Calculated properties

Calculations on NaLiOs2O6 [Pc] with r²SCAN yield a largest altermagnetic band splitting of 0.19 eV, a mean altermagnetic band splitting of 0.040 eV and an altermagnetic (AM) stabilisation energy ΔE = min(E_non-AM) − min(EAM) of 50.2 meV per magnetic atom.
Calculations on CuBeS2 [I-42d] with a learned potential, on a structure that the potential relaxed and DFT didn't yield a volume of the MLFF-optimized structure without DFT optimization of 15.72 Å³/atom, a MLIP formation energy (MLIP-relaxed structure, no DFT relaxation) of -0.652 eV atom⁻¹ and a ML-potential decomposition energy (negative if stable, structure relaxed by the potential and not by DFT) of 133 meV per atom.
With GGA-PBE, we obtain for indium monochloride [Fm-3m] a magnetization M of 0.00 μB per atom.
With vdW-DF-cx, we obtain for PoTe2 [P-3m1] a mass density of 7.70 g cm⁻³, an energy above the convex hull of competing phases of -7 meV per atom and a density of states at the Fermi level of 0.05 per eV per atom.
With GGA-PBE, we obtain for AuTeI [P2_1/c] a volume of 37.7 Å³/atom. Measurements on it find a volume of 32.36 Å³/atom (diffraction).
Calculations on Fe2SiSe4 [P-42m] with r²SCAN yield a mass density of 4.61 g cm⁻³ and a cohesion energy of 3.85 eV atom⁻¹.
Calculations on Mn2NiCuAs2 [Pmn21] with r²SCAN yield a largest site-resolved magnetic moment of 3.93 Bohr magnetons, a volume magnetization μ0M of 0.00 T, a spin polarization ratio at the Fermi energy (absolute value) of 0.0 % and an energy change from FM to the most stable non-FM ordering of -90 meV per magnetic atom.
Calculations on ZnPtF6 [R-3] with r²SCAN yield a mass density of 6.32 g cm⁻³, an energy above the convex hull of competing phases of -85 meV per atom and a cohesion energy of 3.51 eV atom⁻¹. In experiments on ZnPtF6 (R-3), the density is 6.31 g/cm³ (LiSbF6 type, powder).
Calculations on Lu3TaO7 [C222_1] with an optimally tuned hybrid with spin-orbit coupling yield a calculated electronic band gap of 5.91 eV.
With r²SCAN, we obtain for Pt2CdZn [P4/mmm] a mass density of 15.17 g cm⁻³, an energy above the convex hull of competing phases of -9 meV per atom, a cohesion energy of 4.00 eV atom⁻¹ and a density of states at the Fermi level of 0.23 per eV per atom.
With GGA-PBEsol, we obtain for NdSn4Sb4 [P3m1] a volume of 29.7 Å³/atom.
Calculations on La3RuI3 [P2_1/m] with r²SCAN+rVV10 yield a mass density of 5.86 g cm⁻³, an energy above the convex hull of competing phases of -43 meV per atom, a cohesion energy of 4.66 eV atom⁻¹ and a density of states at the Fermi level of 0.15 per eV per atom.
With r²SCAN+rVV10, we obtain for 2H-LaBr2 [P63/mmc] a volume of 33.7 Å³/atom. In experiments on it, the volume is 33.71 Å³/atom (diffraction).
With r²SCAN, we obtain for CsPbBiF6 [P-1] a magnetization M of 0.00 μB per atom.
With r²SCAN, we obtain for AuSnF8 [Cc] a formation energy of -1.78 eV atom⁻¹.
With r²SCAN, we obtain for MgCr2S4 [Fd-3m] a formation energy of -1.25 eV atom⁻¹.
With r²SCAN, we obtain for TiVIr3Zn [P4/nmm] a largest site-resolved magnetic moment of 0.80 Bohr magnetons, a volume magnetization μ0M of 0.00 T, a spin polarization ratio at the Fermi energy (absolute value) of 0.0 % and an energy change from FM to the most stable non-FM ordering of -4 meV per magnetic atom.
With r²SCAN+U+rVV10, we obtain for Ca4CoO5 [R3m] a calculated electronic band gap of 1.17 eV.
Calculations on CsMnFeAs2 [Cccm] with r²SCAN yield a formation energy of -0.55 eV atom⁻¹.
With evGW0 from r²SCAN, we obtain for reidite (ZrSiO4) [I41/a] an evGW0 direct band gap of 7.13 eV.
With r²SCAN+rVV10, we obtain for potassium tetrathioarsenate [Pnma] a calculated smallest direct gap of 2.53 eV.
Calculations on Tm2Ir5B2 [R-3m] with GGA-PBE yield a shear modulus μ of 96.4 GPa and an elastic modulus of 253 GPa.
Calculations on CsTiF5 [Fmm2] with GGA-PBE yield a mass density of 1.82 g cm⁻³, an energy above the convex hull of competing phases of 6 meV per atom and a cohesion energy of 4.99 eV atom⁻¹.
With HSE, we obtain for KSmGeSe4 [P2_1] (remark: 4f levels left out) a calculated smallest direct gap of 2.64 eV. In experiments on it, the band gap is 2.2 eV.
With r²SCAN, we obtain for ThIr2BeSi [P4/nmm] a mass density of 13.20 g cm⁻³, a cohesion energy of 6.68 eV atom⁻¹ and a density of states at the Fermi level of 0.69 per eV per atom.
With HSE, we obtain for Ba3Pb4Te7 [R3] a calculated electronic band gap of 2.30 eV.
With r²SCAN, we obtain for NiAs-type iron monoantimonide a largest site-resolved magnetic moment of 2.51 Bohr magnetons, a volume magnetization μ0M of 0.00 T, a spin polarization ratio at the Fermi energy (absolute value) of 0.0 % and an energy change from FM to the most stable non-FM ordering of -135 meV per magnetic atom.
Calculations on SrCaSn [Pnma] with r²SCAN yield a mass density of 3.90 g cm⁻³, an energy above the convex hull of competing phases of -36 meV per atom and a cohesion energy of 3.19 eV atom⁻¹.
With r²SCAN, we obtain for K2PtH4 [P4_2/mnm] a magnetization M of 0.00 μB per atom.
With r²SCAN+U, we obtain for CaTiF6 [R-3] a calculated electronic band gap of 5.56 eV.
Calculations on HgHCl [P4/nmm] with r²SCAN+D4 yield a mass density of 5.57 g cm⁻³ and an energy above the convex hull of competing phases of 120 meV per atom.
With r²SCAN+rVV10, we obtain for InReO4F2 [P1] a formation energy of -2.06 eV atom⁻¹.